Calculated properties

| Compound | Space group | Method | Cell volume per atom [Å^3/atom] | measured |
|---|---|---|---|---|
| CaAgTe2 | C2, no. 5 | DFT (r2SCAN) | 30.8 | - |
| NiTiMoO6 | C2/c, no. 15 | r²SCAN+U | 11.7 | - |
| YMn2GeC | Cmcm, no. 63 | DFT (r2SCAN) | 15.0 | - |
| MoSeF7 | P2_1/c, no. 14 | r²SCAN+U+rVV10 | 14.6 | - |
| NbCo2 | P4/mmm, no. 123 | r²SCAN+rVV10 | 13.2 | NbCo2 (Fd-3m): volume = 12.95 Å³/atom (diffraction) |
| SrFe4Si2P2 | P4/nmm, no. 129 | DFT (r2SCAN) | 14.8 | - |
| SrCaZnGeS5 | Pca2_1, no. 29 | DFT (r2SCAN) | 22.8 | - |
| Cu4FeTiO6 | C2/m, no. 12 | r²SCAN+U | 11.7 | - |